Simulation summary

Compound, Space group, Case, Functional, Remark, Result, measured
HfZrNb₃CN₄, Imm2, -, GGA-PBE, -, volume 11 Å³/atom, -
GeSc2Se2Te2, Imm2, "(100) surface, 5.6 Å film", optB88-vdW, doubtful: it includes the strain energy of another functional's geometry, surface energy 0.3 J/m2, -
Na₂Sn₅Bi, I4/mmm, -, MACE-MPA-0 (machine-learned potential), -, bulk modulus 39 GPa, -
rock-salt LaP, Fm-3m, "(001) surface, 9.1 Å film", WC, doubtful: it includes the strain energy of another functional's geometry, surface energy 0.7 J/m2, -
K₂CaC₂O₆, R-3m, "neutral C vacancy defect, 33-atom supercell, elemental reference states", GGA-PBE, -, defect formation energy 7.8 eV, -
CaCdZn4Ge2, R-3m, -, GGA-PBE, -, lattice constant a 4.189 Å; lattice constant c 32.02 Å, -
Cd₃ZnSSe₃, Cm, "(010) face, 6.2 Å thick film", WC, doubtful: it includes the strain energy of another functional's geometry, surface energy 0.4 J/m2, -
TaSi₃C₄, P-43m, -, BLYP, doubtful: it includes the strain energy of another functional's geometry, energy of formation 0.0 eV/atom, -
2H-SiC, -, "P dopant on a C site, 1 out of 24", BLYP, -, theoretical widest gap near the Fermi level 2.388 eV; theoretical gap between filled and empty levels 0.000 eV, "undoped SiC (2H, P63mc): band gap = 3.2 eV"
ScCu₂InO₄, P-3m1, "neutral In vacancy defect, -1% biaxial strain in the (0001) plane, 32-atom supercell", DFT-LDA, doubtful, net spin moment of the cell 0.000 μB; largest spin moment on one atom 0.000 μB, -
Ir₅CoAl₆, Cmmm, -, DFT-LDA, -, net moment 0.0 μB/atom, -
CuAu-ordered In₀.₅Ga₀.₅P, P-4m2, "neutral P vacancy defect, 32-atom supercell", vdW-DF-C09, "doubtful: the moment doesn't fit the electron count, so bands are partly filled on this k-mesh", theoretical widest gap near the Fermi level 0.718 eV; theoretical gap between filled and empty levels 0.000 eV, "undoped In0.5Ga0.5P (alloy, F-43m): band gap = 1.98 eV"
Cu2ZnGeTe4, I-4, "Al substituting for Zn, 1 in 5", r²SCAN, -, theoretical gap between filled and empty levels 0.000 eV, -
Bi₃SbSe₃Te₃, P1, "Sn dopant on a Bi site (site 1 of 3), 1 out of 9", PBE+D3(BJ), -, substitution energy 0.1 eV, -
In₃Sb₃Se₂STe₆, -, 2D form, r²SCAN+D4, doubtful, ionization energy 5.7 eV, -
Ga₂AlNAs₂, I-4m2, "(100) face, 7.5 Å thick film", GGA-PBE, doubtful: it includes the strain energy of another functional's geometry, surface energy 0.5 J/m2, -
ordered TiSi₀.₅Ge₀.₅, Pmmm, "Zn dopant on a Si site, 1 out of 8", DFT-LDA, doubtful: it includes the strain energy of another functional's geometry, substitution energy 0.5 eV, -
Al3AsSb2, Imm2, -, GGA-PBEsol, -, volume 27 Å³/atom, -
MnBi2Se2Te2, R-3m, -, DFT-LDA, -, net moment 0.7 μB/atom, -
Mo₃WGe₄Si₄, I4mm, -, r²SCAN+SOC, -, density of states within about 0.4 eV of the Fermi level 0.137 states/eV per atom, -
NbTa, Cmmm, "(100) surface, 4.9 Å film", GGA-PBEsol, -, mean distance to the nearest neighbour 2.723 Å; distance between the film's outermost nuclei 2.900 Å; shortest distance between two atoms 2.717 Å, -
alpha-MoB2, P6/mmm, "(10-11) surface, 4.1 Å film", GGA-PBEsol, -, work function 4.9 eV, -
W₂MoC₃, P-6m2, "neutral W-on-Mo antisite defect, 24-atom supercell, elemental reference states", LAK, doubtful: it includes the strain energy of another functional's geometry, defect formation energy 0.0 eV, -
ordered Cd₀.₂₅Zn₀.₇₅O, P3m1, -, GGA-PBEsol, -, theoretical gap between filled and empty levels 0.025 eV, -
ZnO, -, -, PW91, -, volume 12 Å³/atom, volume = 11.80 Å³/atom (diffraction)
LiNbS3, R-3, "(11-20) surface, 6.1 Å film", GGA-PBEsol, -, ionization energy 6.4 eV, -
ordered Ge₀.₅Si₀.₅O₂, Cmmm, "(010) face, 6.2 Å thick film", GGA-PBE, -, electron affinity 5.7 eV, -
Co3Mn, Pm-3m, "(111) surface, 5.9 Å film", GGA-PBE, doubtful, work function 4.8 eV, -
HfSSe, P3m1, "2D form, layer number N = 1", DFT-LDA, doubtful, ionization energy 6.0 eV, -
InGaPSb, P222₁, "neutral P vacancy defect, 32-atom supercell", GGA-PBE, -, mean outward shift of the defect site's first shell of neighbours 0.132 Å; largest shift of a host atom 0.708 Å, -
GaAlB2N4, P3m1, "(11-20) surface, 7.2 Å film", PBE0@PBE, -, theoretical smallest direct gap 4.062 eV, -
Sc₂AuGaTe₅, P3m1, "neutral Te vacancy defect (site 3 of 5), 36-atom supercell", rev-vdW-DF2, -, mean outward shift of the defect site's first shell of neighbours 0.032 Å; largest shift of a host atom 0.147 Å, -